First-principles data

trigonal ordered Cd0.25Zn0.75Se (P3m1, #156)
functional: HSE06 hybrid DFT
calculated band gap E_g: 1.91 eV
experimental value: Cd0.25Zn0.75Se (alloy, F-43m): band gap = 2.46 eV (film, 15 K, photoluminescence)

orthorhombic Ba3SrAsBiO (Imm2, #44)
functional: SevenNet-l3i5 (machine-learned potential)
mean atomic volume: 35.3 Å³ per atom

orthorhombic AuCuRuV (Pmmm, #47)
functional: r2SCAN meta-GGA
remark: doubtful
mean atomic volume: 14.0 Å³ per atom

CaCu2Au3 (P6/mmm)
functional: HSE06 hybrid DFT
calculated band gap E_g: 0.00 eV

hexagonal InPdSr (P-6m2, #187)
functional: DFT (PBEsol)
mean atomic volume: 26.4 Å³ per atom

Sr2Ga3Al (Cm)
functional: PET-MAD-S 1.6 (machine-learned potential)
frequency of the lowest Γ-point optical mode (negative values denote imaginary frequencies): 85.48 cm^-1

cubic CoW3 (Pm-3n, #223)
functional: HSE06 hybrid DFT
magnetic moment per atom: 0.68 Bohr magnetons per atom

orthorhombic CoFe2 (Cmmm, #65)
functional: EAM (force field)
frequency of the lowest Γ-point optical mode (negative values denote imaginary frequencies): 81.80 cm^-1